Simulation summary

- Cr$_2$OSeCl$_2$ [#25], using the Cr$_2$OSeBr$_2$ cell parameters: rev-vdW-DF2 magnetic moment 1.00 μB per atom
- Si5GeN8 [Pm], -0.75% biaxial strain in the (001) plane: PBE lattice constant a 7.661 Å, lattice constant b 2.932 Å, lattice constant c 7.759 Å, density 3.558 g/cm³, mean distance to the nearest neighbour 1.745 Å, shortest distance from Si to its first shell of neighbours 1.724 Å
- NaCl-type gallium nitride: HSE06 calculated band gap 1.88 eV; vs experiment: GaN (P63mc): band gap 3.3 eV (298 K)
- GeSiC2 [P-6m2]: rev-vdW-DF2 volume 15.1 Å³ per atom
- Pb$_2$SnTiO$_6$ [#99]: r2SCANh calculated band gap 2.29 eV
- Cr3Si-type triniobium aluminide: PBE volume 17.5 Å³ per atom
- RuNiAl$_4$ [#166]: PBE volume 16.2 Å³ per atom
- HfSnO$_4$ [#164]: GW (G₀W₀@PBE) calculated smallest direct gap 3.866 eV
- δ-titanium nitride, biaxially strained by +1.5% in the (001) plane: PET-MAD-S 1.6 (machine-learned potential) volume 9.8 Å³ per atom; vs experiment: unstrained TiN (Fm-3m): volume 9.49 Å³/atom (diffraction)
- RuFe [#221]: LDA volume 12.0 Å³ per atom
- molybdenum(VI) oxide, sheet: GLLB-SC electron effective mass 0.64 electron masses
- ordered BeI$_{1.25}$Br$_{0.75}$ [#1]: r2SCAN+D3(BJ) longest distance from Be to its first shell of neighbours 2.423 Å
- KCdI$_3$ [#221]: PBEsol density of states within about 0.2 eV of the Fermi level 0.331 states/eV per atom
- HfNbSe$_4$ [#10]: r2SCAN+D3(BJ) lattice constant a 6.196 Å, lattice constant b 3.600 Å, lattice constant c 6.267 Å, density 6.976 g/cm³, mean distance to the nearest neighbour 2.617 Å, β of the conventional cell 90.17 °
- GeTi$_3$O$_8$ [#47]: PBE density 4.542 g/cm³, mean distance to the nearest neighbour 1.947 Å, lattice constant a 2.946 Å, lattice constant b 6.526 Å, lattice constant c 6.545 Å, mean distance from the Ti site to its 6 nearest neighbours 1.970 Å
- Fe$_2$PtNi$_5$ [#25], +1% uniaxial strain parallel to [001]: PBEsol longest distance from Ni to its first shell of neighbours 2.586 Å, mean transverse strain -0.360 %
- zirconium monosulfide [#129], biaxially strained by -0.75% in the (001) plane: PBEsol calculated band gap 0.00 eV; vs experiment: unstrained ZrS (NaCl type, Fm-3m): band gap 0 eV (a metal, no gap)
- Ta$_2$CrN$_3$ [#189], at 3 GPa: LAK magnetic moment 0.28 μB per atom
- ordered Sn$_{0.5}$Ge$_{0.5}$Se$_{0.25}$S$_{0.5}$Te$_{0.25}$ [#6]: rev-vdW-DF2 shortest distance from Te to its first shell of neighbours 2.889 Å, longest distance from Te to its first shell of neighbours 2.921 Å
- rock-salt lithium chloride [#225], +3% equibiaxial strain in (111), other strain components zero: LDA energy relative to the unstrained cell 7.956 meV/atom, mean in-plane stress, positive in tension 2.606 GPa
- Ga$_2$AlAsSb$_2$ [#44]: PBE volume 27.8 Å³ per atom
- 1T-titanium diselenide: PBE+D3(BJ) density of states within about 0.2 eV of the Fermi level 0.313 states/eV per atom, mean Fermi velocity 4.193 10⁵ m/s
- ordered In$_{0.5}$Ga$_{0.5}$P [#8]: PBE+D3 volume 23.5 Å³ per atom
- tetragonal lithium indium oxide: WC volume 10.9 Å³ per atom